Benchmark for C12H12N2O8U (P-1)

Volume
- calculated, r2SCAN+rVV10: 9.69 Å³/atom
- measured: 10.54 Å³/atom (296 K, diffraction)